Simulation summary

formula & symmetry & system & theory & remark & result & experimental value \\
\hline
MgRh$_{2}$CoC & No. 123 & - & r2SCAN meta-GGA & - & magnetization M 0.22 μB per atom & - \\
In$_{6}$GaN$_{7}$ & No. 146 & - & mBJ & - & calculated band gap E$_{g}$ 0.82 eV & - \\
RbV$_{2}$S$_{2}$O & No. 123 & - & r2SCAN meta-GGA & - & mass density 3.930 g/cc; mean NN distance 2.408 Å; cell parameter a 3.949 Å; unit cell dimension c 7.246 Å; mean distance between the rubidium site and the 22 closest atoms 3.803 Å & - \\
YCuSTe & P21/c & - & HSE06 hybrid DFT & - & electron band mass 0.49 m₀ & - \\
TaTi$_{6}$ & No. 139 & - & PET-MAD-S 1.6 (machine-learned potential) & - & mean atomic volume 17.4 Å^3/atom & - \\
Ba$_{4}$FeRe$_{2}$O$_{12}$ & No. 12 & - & PBE+U & - & magnetization M 0.21 μB per atom & - \\
AuS$_{2}$Br & No. 20 & - & rev-vdW-DF2 & - & electron band mass 0.38 m₀ & - \\
Ag$_{4}$Ge$_{2}$S$_{4}$TeSe & No. 8 & under biaxial strain of -2% in the (001) plane & r2SCAN meta-GGA & - & electron band mass 0.14 m₀ & - \\
Fe$_{7}$Pb & No. 139 & - & PET-OMat-S (machine-learned potential) & - & lowest optical-branch frequency at the BZ center (negative for an imaginary mode) 102.6 1/cm & - \\
ZrTiPd$_{2}$Si$_{4}$ & No. 6 & under biaxial strain of -0.75% in the (001) plane & r2SCAN meta-GGA & - & D(E) averaged from about 0.2 eV below to about 0.2 eV above E$_{F}$ 0.388 states/eV per atom; strain energy E$_{s}$ 1.022 meV per atom; half-trace of the in-plane stress tensor (compression negative) -1.363 GPa & - \\
CO$_{2}$ phase III & - & - & HSE06+BSE & - & binding energy E$_{b}$ of the lowest-energy direct exciton 4.906 eV; BSE refractive index at 589 nm 1.496 & CO2 (solid, Pa-3): refractive index = 1.41 (at 589 nm) \\
Xe & No. 229 & at 2 GPa & HSE06+D3 & doubtful & harmonic average of the effective mass of holes over crystal directions 1.013 m₀ & - \\
Ba2HfNbO6 & Fm-3m & +3% biaxial strain in the (111) plane, other dimensions held & r2SCAN meta-GGA & - & mean NN distance 2.261 Å; shortest O–neighbor distance in the first coordination shell 2.084 Å; distance from O to its farthest first-shell neighbor 2.129 Å & - \\
PdPt$_{2}$NiGe$_{2}$ & No. 156 & - & MACE-MPA-0 (machine-learned potential) & - & lowest optical-branch frequency at the BZ center (negative for an imaginary mode) 78.65 1/cm & - \\
RbPtO$_{6}$I & No. 162 & - & DFT-LDA & - & D(E) averaged from about 0.4 eV below to about 0.4 eV above E$_{F}$ 0.499 states/eV per atom & - \\
MnFeGe2 & P4/mmm & P4/mmm order with 33% unlike pairs & GGA-PBEsol & - & cell parameter a 4.059 Å; unit cell dimension c 2.876 Å; mass density 8.973 g/cc; mean NN distance 2.485 Å & - \\
Sc$_{2}$Au$_{2}$Cd$_{3}$ & No. 166 & under biaxial strain of -1.2% in the (0001) plane & r2SCAN meta-GGA & - & (0001) out-of-plane strain 0.909 % & - \\
C$_{18}$H$_{10}$Cl$_{2}$O$_{2}$S$_{2}$ & No. 2 & uniaxially strained by +1.5% along [100], zero transverse strain & HSE06+D3 & - & calculated lowest direct band-gap energy E$_{dir}$ 2.097 eV; strain energy E$_{s}$ -0.061 meV per atom; uniaxial stress (tension positive) 0.169 GPa & unstrained C18H10Cl2O2S2 (P-1): optical gap = 2.08 eV (295 K, optical spectroscopy) \\
CBr$_{3}$F & No. 62 & - & r2SCAN+D3(BJ)+SOC & - & mean atomic volume 26.1 Å^3/atom & - \\
Ba$_{2}$PdTe & No. 166 & - & DFT-LDA & - & bulk modulus B 37 GPa & - \\
FeRh$_{2}$In & No. 225 & - & PBEsol+DMFT & - & calculated band gap E$_{g}$ 0.00 eV & - \\
Hf$_{3}$SnC$_{4}$ & No. 6 & - & PET-OMat-S (machine-learned potential) & - & lowest optical-branch frequency at the BZ center (negative for an imaginary mode) -464.7 1/cm & - \\
C4H8N2OS & P21/c & - & rVV10 & - & mean atomic volume 9.6 Å^3/atom & volume = 10.29 Å³/atom (298 K, diffraction) \\
Sc$_{4}$PtAg$_{3}$ & No. 123 & - & PET-OMAD-S (machine-learned potential) & - & mean atomic volume 18.8 Å^3/atom & - \\